Calculated properties

La₃CuGeSe₇ (P6₃) was studied in B3LYP, where its theoretical direct band gap equals 2.62 eV. In the lab, it shows a band gap of 2.0 eV (hexagonal, approximate value).
Within PBE0, wurtzite InN (P63mc) is found to have a theoretical direct band gap of 1.30 eV. Measurements on InN (P63mc) find a band gap of 0.7 eV (photoluminescence).
Within B3LYP, rutile osmium dioxide is found to have a theoretical direct band gap of 0.70 eV.
Within evGW0, cubic boron antimonide (r²SCAN-relaxed geometry) is found to have a theoretical direct band gap of 3.40 eV.